Computed values

| crystal | symmetry | case | method | result | measured |
|---|---|---|---|---|---|
| rhombohedral LaGaO3 | R-3c | - | HSE06 | theoretical lowest direct bandgap 5.620 eV | LaGaO3 (Pnma): band gap 4.4 eV |
| Pb3Zn3Se5Te | P3m1 | - | Hartree-Fock | theoretical lowest direct bandgap 6.367 eV | - |
| AlNbO4 | P21212 | +1% biaxial strain in the (100) plane | LDA | theoretical lowest direct bandgap 2.559 eV | - |
| SnBi4S7 | Cm | uniaxial strain ∥ [100]: -4.5% | PBEsol+D3 | theoretical lowest direct bandgap 0.301 eV | - |
| LiSc2BiO6 | R3 | biaxially strained by -0.75% in the (0001) plane | HSE06 | theoretical lowest direct bandgap 4.076 eV; harmonic mean of the directional hole effective masses 1.857 m_e; strain-induced change in total energy 1.215 meV per atom; mean in-plane normal stress in the tension-positive convention -2.201 GPa | - |
| LiSr2AuO4 | P4/mmm | biaxially strained by -1% in the (001) plane | HSEsol | theoretical lowest direct bandgap 3.015 eV | - |
| Lu2AlNbO7 | Cm | biaxially strained by -0.8% in the (001) plane | r2SCAN | theoretical lowest direct bandgap 4.586 eV | - |
| C6H5ClN2O2 | Pc | at a pressure of 1 GPa | revPBE0 | theoretical lowest direct bandgap 3.141 eV | - |
| C2H9N4O4P | Cc | at a pressure of 3 GPa | rVV10 | theoretical lowest direct bandgap 4.679 eV | - |
| Ag3SO4F | P-43m | -2.4% biaxial strain in the (001) plane | TPSS | theoretical lowest direct bandgap 1.923 eV | - |
| K2AgAuS2 | C2/m | - | r2SCAN+D3(BJ) | theoretical lowest direct bandgap 2.840 eV | - |
| Al6Si5 | R-3c | uniaxial strain ∥ [0001]: +1% | TPSS | theoretical lowest direct bandgap 0.973 eV | - |